Calculated properties

compound	symmetry	system	method	remark	result	experiment
NiSrSeO6	P312	at the lattice parameters of SrNiTeO6	DFT-LDA	-	calculated smallest valence-to-conduction band gap at the same k-point 0.962 eV	-
ZnMgSeTe	Cc	-	r2SCAN meta-GGA	-	lattice parameter a 8.580 Å; lattice parameter b 8.577 Å; length of lattice vector c 7.343 Å; calculated density 4.451 g/cm3; average distance from each atom to its closest neighbor 2.547 Å; cell angle beta (conventional cell) 125.1 degrees	-
LaIn2AuO6	P-1	-	HSE06 hybrid DFT	-	bulk modulus B 130 GPa	-
cadmium(II) oxide	R3m	-	r2SCAN meta-GGA	-	lowest Γ-point phonon frequency excluding acoustic modes (imaginary reported as negative) 37.29 cm-1	-
Ru3Cu2Ag	P3m1	-	LDA+SOC	-	DOS within ~0.2 eV of E_F 1.076 states/eV per atom; maximum local spin moment 0.001 Bohr magnetons	-
Y2KF7	Cmmm	-	WC	doubtful: it includes the strain energy of another functional's geometry	formation energy per atom -3.93 eV per atom	-
CuRuZrSc	F-43m	at the lattice parameters of ScZrRuIr	r2SCAN meta-GGA	-	electrical resistivity at 300 K 19.3 micro-ohm cm	-
Zn2CdSSe2	Cm	+1% [100] uniaxial strain	DD-r2SCANH	-	calculated smallest valence-to-conduction band gap at the same k-point 2.493 eV	-
Sb2S2Se	R-3m	at 3 GPa	r2SCANh	-	calculated smallest valence-to-conduction band gap at the same k-point 0.767 eV	Sb2S2Se (alloy, Pnma): band gap = 1.42 eV (film, optical transmission)
K2WO4	Fd-3m	-	LMBJ	doubtful	hole effective mass (harmonic mean over directions) 4.913 m_e	-
Mg3Sc3Pt2	P-62m	-	r2SCAN meta-GGA	-	formation energy per atom -0.74 eV per atom	-
Al3CuCo2	C2/m	-	GGA-PBEsol	-	DOS within ~0.4 eV of E_F 0.519 states/eV per atom; spin polarization near the Fermi level 0.27 %; highest Γ-point phonon frequency of the simulation cell 378.5 cm-1; maximum local spin moment 0.249 Bohr magnetons	-
Mg6NiPtPd4	I4/mmm	-1.6% uniaxial strain along [001]	GGA-PBEsol	-	DOS within ~0.4 eV of E_F 0.314 states/eV per atom; energy relative to the unstrained structure 0.815 meV/atom; uniaxial stress (tension positive) -0.898 GPa	-
As4Te4SeS	P2/m	-	MACE-MPA-0+D3(BJ) (machine-learned potential)	-	formation energy per atom -0.06 eV per atom	-
SnSr2O3F2	P4/nmm	-	GGA-PBEsol	without LO-TO splitting	highest Γ-point phonon frequency 685 cm-1	-
YCoAl5	P4/mmm	+3% uniaxial strain along [100]	r2SCAN meta-GGA	-	DOS within ~0.2 eV of E_F 0.264 states/eV per atom; energy relative to the unstrained structure 9.099 meV/atom; uniaxial stress (tension positive) 5.719 GPa	-
VSnS4	P2/m	-	HSE06+D3(BJ)	doubtful: the cell isn't fully relaxed	DOS within ~0.2 eV of E_F 0.125 states/eV per atom; spin polarization near the Fermi level 64.68 %; maximum local spin moment 1.164 Bohr magnetons	-
ZrTi2Mo	P4/mmm	-	vdW-DF3-opt1	-	average volume per atom 17.5 Å3/atom	-
chromium silicon telluride	R-3	+2.4% [1-100] uniaxial strain	DFT-LDA	doubtful: the k-points may have missed a band edge, or a crossing of bands	calculated band gap 0.38 eV	unstrained CrSiTe3 (layered rhombohedral R-3): band gap = 0.4 eV (single crystal, 300 K, UV-visible absorption)
VAg3S2Te2	Cmm2	-	r2SCAN meta-GGA	-	average volume per atom 29.4 Å3/atom	-
KInO2	P-3m1	-	GGA-PBEsol	doubtful	hole effective mass (harmonic mean over directions) 1.397 m_e	-
MAX-phase GaV2C	-	-1.5% equibiaxial strain in (0001)	r2SCAN+SOC	-	DOS within ~0.2 eV of E_F 0.559 states/eV per atom; energy relative to the unstrained structure 5.646 meV/atom; mean in-plane stress σ_∥ (positive = tensile) -5.257 GPa	-
Ga3AgSc2	Pmm2	at 16 GPa	GGA-PBEsol	-	calculated band gap 0.00 eV	-
ZrHf3S2	P-3m1	-	GGA-PBEsol	-	DOS within ~0.4 eV of E_F 0.390 states/eV per atom; G_VRH 56.68 GPa; VRH-averaged elastic modulus E 149.9 GPa; elastic stiffness constant C11 206.5 GPa; elastic stiffness constant C12 88.79 GPa; elastic stiffness constant C13 116.8 GPa	-
Al3BSb4	R3m	-	GGA-PBEsol	-	DOS within ~0.2 eV of E_F 0.036 states/eV per atom	-
BaIr	R-3m	at 2 GPa	HSE06 hybrid DFT	doubtful	spin polarization near the Fermi level -19.61 %	-
InCuAuPd	Pmmm	-	r2SCAN meta-GGA	-	lattice parameter a 3.863 Å; lattice parameter b 3.961 Å; length of lattice vector c 4.187 Å; calculated density 12.49 g/cm3; average distance from each atom to its closest neighbor 2.766 Å	-
TiZrCa2N4	P4mm	-	HSE06 hybrid DFT	-	calculated band gap 2.17 eV	-
rutile vanadium dioxide	-	at 10 GPa	WC	-	net magnetic moment μ 0.32 μB/atom	-
TaTiSi2	P2/m	-	GGA-PBEsol	-	DOS within ~0.2 eV of E_F 0.742 states/eV per atom; mean Fermi velocity ⟨v_F⟩ 4.345 10⁵ m/s; G_VRH 41.29 GPa; VRH-averaged elastic modulus E 114.4 GPa; polycrystalline Poisson's ratio ν (Hill average) 0.385; polycrystalline longitudinal sound velocity 5.311 km s⁻¹	-
AlGaN2	Cm	-	GGA-PBEsol	-	average volume per atom 10.9 Å3/atom	-
Zr2Ta5NbO12	P1	-	GGA-PBEsol	doubtful	direction-averaged optical dielectric constant 7.254; long-wavelength refractive index n_∞ averaged over polarisation directions 2.693	-